Computed values

Within r2SCAN+rVV10, CdSb<sub>2</sub>O<sub>6</sub> (space group P-31c) is found to have a mean atomic volume of 11.7 Å^3/atom.
Li<sub>2</sub>SiF<sub>6</sub> (lithium fluorosilicate) (space group P4<sub>2</sub>/mnm) was studied in DFT (r2SCAN), where its mean atomic volume equals 9.5 Å^3/atom.
Within DFT (r2SCAN), RaAl<sub>4</sub> (space group I4/mmm) is found to have a mean atomic volume of 24.7 Å^3/atom.
Li5ScO4 (space group P2/m) was studied in DFT (r2SCAN), where its mean atomic volume equals 8.7 Å^3/atom.
CsBr<sub>2</sub>F (space group P4/mmm) was studied in DFT (r2SCAN), where its mean atomic volume equals 33.6 Å^3/atom.
SrAl<sub>2</sub>O<sub>4</sub> (strontium aluminate) (space group P6<sub>3</sub>22) was studied in DFT (r2SCAN), where its mean atomic volume equals 14.0 Å^3/atom. When SrAl2O4 (P21) is measured, the volume is 13.71 Å³/atom (diffraction).
Ba<sub>2</sub>Pa<sub>6</sub>OsIr (space group Fm-3m) was studied in DFT (r2SCAN), where its mean atomic volume equals 32.2 Å^3/atom.
Within DFT (r2SCAN), ZrTiPd2 (space group Pmmn) (no spin) is found to have a mean atomic volume of 17.5 Å^3/atom.
Within DFT (r2SCAN), Y3BiO4Br4 (space group P4mm) is found to have a mean atomic volume of 21.3 Å^3/atom.
Within r2SCAN+rVV10, CsMo<sub>2</sub>As<sub>2</sub> (space group I4/mmm) (no spin) is found to have a mean atomic volume of 24.0 Å^3/atom.
AuITe2 (space group No. 14) was studied in r2SCAN+rVV10, where its mean atomic volume equals 33.1 Å^3/atom. Experiment gives AuITe2 (Pmma) a volume of 30.24 Å³/atom (diffraction).
Within DFT (r2SCAN), Tl<sub>2</sub>ZrF<sub>6</sub> (space group P-3m1) is found to have a mean atomic volume of 17.3 Å^3/atom.
Within rev-vdW-DF2, PdAu<sub>2</sub>TiO<sub>6</sub> (space group C2/m) is found to have a mean atomic volume of 12.6 Å^3/atom.
Within DFT (PBEsol), LaSnTe3 (space group P21/c) is found to have a mean atomic volume of 30.6 Å^3/atom.
Na<sub>2</sub>BaSiTe<sub>4</sub> (space group I-42m) was studied in r2SCAN+rVV10, where its mean atomic volume equals 31.9 Å^3/atom.
Within DFT (r2SCAN), Pa2C2BrCl (space group P4mm) is found to have a mean atomic volume of 19.9 Å^3/atom.
Within DFT (r2SCAN), RaSrO2 (space group P63/mmc) is found to have a mean atomic volume of 19.8 Å^3/atom.
Within r2SCAN+rVV10, HgSnCl<sub>6</sub> (space group P312) is found to have a mean atomic volume of 24.7 Å^3/atom.
CdCl<sub>2</sub> (cadmium(II) chloride) (space group R-3m) was studied in r2SCAN+rVV10, where its mean atomic volume equals 24.7 Å^3/atom. In the lab, CdCl2 (R-3m) shows a volume of 24.94 Å³/atom (diffraction).
TaW<sub>2</sub>B<sub>4</sub> (space group Immm) was studied in DFT (r2SCAN), where its mean atomic volume equals 9.8 Å^3/atom.
Within DFT (r2SCAN), BaPbTi<sub>2</sub>O<sub>6</sub> (space group P4mm) is found to have a mean atomic volume of 13.0 Å^3/atom.
Within r2SCAN+rVV10, calcite-type InBO3 (space group R-3c) is found to have a mean atomic volume of 10.4 Å^3/atom. When it is measured, the volume is 10.36 Å³/atom (296 K, diffraction).
Within r2SCAN+rVV10, W<sub>2</sub>TcSn (space group Fm-3m) is found to have a mean atomic volume of 16.4 Å^3/atom.
BaCdZnO<sub>3</sub> (space group Pmmn) was studied in DFT (r2SCAN), where its mean atomic volume equals 14.7 Å^3/atom.
Within r2SCAN+rVV10, YBr<sub>2</sub>F (space group P6<sub>3</sub>/mmc) is found to have a mean atomic volume of 23.7 Å^3/atom.
Ba2CaCrO6 (space group Fm-3m) was studied in DFT (r2SCAN), where its mean atomic volume equals 13.8 Å^3/atom.
Within r2SCAN+rVV10, MnBr<sub>2</sub> (manganese dibromide) (space group P-3m1) is found to have a mean atomic volume of 26.4 Å^3/atom.
Na<sub>2</sub>HfO<sub>3</sub> (sodium hafnate) (space group C2/m) was studied in hybrid DFT (HSE06), where its mean atomic volume equals 12.3 Å^3/atom.
Within DFT (r2SCAN), Ni<sub>4</sub>SnBi (space group I4/mmm) is found to have a mean atomic volume of 16.0 Å^3/atom.
Within DFT (r2SCAN), Cu<sub>5</sub>Ga<sub>3</sub>S<sub>7</sub> (space group P1) is found to have a mean atomic volume of 18.1 Å^3/atom.
LaBe<sub>3</sub>N<sub>3</sub> (space group Pm-3n) was studied in DFT (r2SCAN), where its mean atomic volume equals 9.0 Å^3/atom.
Within r2SCAN+rVV10, BeAl2O4 (space group Fd-3m) is found to have a mean atomic volume of 8.1 Å^3/atom. As measured, BeAl2O4 (Pnma) has a volume of 8.14 Å³/atom (diffraction).